Compound & Space group & System & Functional & Remark & Result & experiment \\
\hline
TiIr2NiSi4 & Pm, monoclinic & - & PET-OMat-S (machine-learned potential) & - & mean atomic volume 14.1 Å³ per atom & - \\
ErEu2Rh & Pnma, orthorhombic & - & PBE+U & - & formation energy from the elements -0.33 eV/atom & - \\
polar orthorhombic HfO2 & Pca2_1, orthorhombic & - & MS2 & doubtful: it includes the strain energy of another functional's geometry & formation energy from the elements -3.69 eV/atom & HfO2 (monoclinic, P21/c): formation enthalpy -1144.7 kJ/mol (298 K) \\
Fe2CoNi & P4/mmm, tetragonal & - & LAK & - & net magnetization 2.12 Bohr magnetons per atom & - \\
MnFe2 & C2/m, monoclinic & -2.25% uniaxial strain along [100], other dimensions held & vdW-DF-cx & doubtful & DOS near E_F (about ±0.4 eV) 1.252 states/eV per atom; largest single-site spin moment (m_max) 1.253 μB & - \\
CoCdO2 & R-3m, rhombohedral & on the lattice of CoNiO2 & RPBE & - & net magnetization 0.75 Bohr magnetons per atom & - \\
Hf3NbO8 & I-42m, tetragonal & - & DFT-PBE & - & ρ 9.246 g cm⁻³; avg. NN distance r_NN 2.040 Å; a-axis lattice constant 5.094 Å; lattice parameter c 10.47 Å; average of the 4 shortest interatomic distances from the Nb site 1.986 Å & - \\
Ti2MnFe & P4/mmm, tetragonal & - & PET-OMat-S (machine-learned potential) & - & bulk modulus B 173 GPa & - \\
FeCoPtNi & Pmmm, orthorhombic & -0.8% uniaxial strain along [001] & DFT-PBEsol & - & DOS near E_F (about ±0.2 eV) 0.731 states/eV per atom; spin polarization around the Fermi energy -47.60 %; largest single-site spin moment (m_max) 2.882 μB; energy difference ΔE with respect to the unstrained lattice 0.668 meV per atom & - \\
BaTiO3 & Amm2 & - & LAK & - & mean atomic volume 13.5 Å³ per atom & volume 12.87 Å³/atom (diffraction) \\
Sc3BN4 & Pm, monoclinic & - & DFT-PBEsol & - & calculated lowest direct bandgap 0.942 eV & - \\
In2AlAs3 & I-4m2, tetragonal & -3.6% biaxial strain in the (110) plane & GW (G0W0 from PBE) & - & calculated lowest direct bandgap 0.777 eV & - \\
YCl3 & R-3 & at 1 GPa & rSCAN & - & electron effective mass 1.54 m_0 & - \\
RuMoN2 & R-3m, rhombohedral & at 6 GPa & r²SCAN+rVV10 & - & DOS near E_F (about ±0.2 eV) 0.704 states/eV per atom; avg. Fermi velocity v_F 4.547 10⁵ m/s & - \\
rokühnite (H4FeO2Cl2) & - & +1.5% biaxial strain in the (010) plane, other dimensions held & hybrid DFT (HSE06) & - & largest single-site spin moment (m_max) 3.420 μB & - \\
RhCo3Ni4Al8 & P4/mmm, tetragonal & +2.4% uniaxial strain along [001] & PET-OMAD-S (machine-learned potential) & - & mean atomic volume 11.8 Å³ per atom & - \\
Ge3S2Se & P-3m1, trigonal & - & PET-OMAD-S (machine-learned potential) & - & lowest zone-center optical phonon frequency (negative if imaginary) -86.19 cm-1 & - \\
CuTaO3 & Cmcm, orthorhombic & - & DFT-PBE & - & electron effective mass 1.16 m_0 & - \\
Cu2InGaSe4 & I-4, tetragonal & - & DFT-PBE & - & mean atomic volume 24.1 Å³ per atom & - \\
VMoN2 & P-3m1, trigonal & +3% uniaxial strain along [0001] & DFT (r2SCAN) & - & DOS near E_F (about ±0.2 eV) 0.492 states/eV per atom; avg. Fermi velocity v_F 4.914 10⁵ m/s; energy difference ΔE with respect to the unstrained lattice 18.32 meV per atom; uniaxial stress (tension positive) 21.19 GPa & - \\
R-phase BiFeO3 & - & at 6 GPa & DFT-PBE & - & largest single-site spin moment (m_max) 3.652 μB & BiFeO3 (R3c) at ambient pressure: ordered moment 3.75 μB (for Fe) \\
NaH6TeO6F & R3, rhombohedral & -0.8% uniaxial strain along [0001] & DFT-PBEsol & doubtful & hole effective mass m_h* harmonically averaged over directions 5.354 m_0 & - \\
GeMnAlO4 & Pnma & - & PBE+U & - & a-axis lattice constant 9.744 Å; unit cell dimension b 6.223 Å; lattice parameter c 5.453 Å & - \\
BaPbHf2O6 & P4/mmm & - & DFT-PBE & - & calculated lowest direct bandgap 3.740 eV & - \\
Ge6Si5C & P3m1, trigonal & - & DFT-PBEsol & - & formation energy from the elements 0.25 eV/atom & - \\
Hf2W & Fmmm, orthorhombic & - & DFT-PBEsol & - & formation energy from the elements 0.17 eV/atom & - \\
D022-TiGa3 & - & - & DFT (r2SCAN) & - & DOS near E_F (about ±0.2 eV) 0.333 states/eV per atom; avg. Fermi velocity v_F 5.989 10⁵ m/s & - \\
Suzuki-type Li6CoCl8 & - & - & DFT-PBE & doubtful & DOS near E_F (about ±0.4 eV) 0.258 states/eV per atom; spin polarization around the Fermi energy -98.25 % & - \\
GdN & Fm-3m & at 12 GPa & SevenNet-l3i5 (machine-learned potential) & without LO-TO splitting & top zone-centre optical mode 263 cm-1 & - \\
MoS2 & - & atomically thin sheet & DFT-PBE & - & valence band maximum below the vacuum level 5.92 eV & - \\
CaMg7Si4 & P-43m, cubic & - & DFT-PBE & - & calculated VBM–CBM gap 0.33 eV & - \\
K14Ni2O9 & P1, triclinic & - & PBE+U & - & largest single-site spin moment (m_max) 1.790 μB & - \\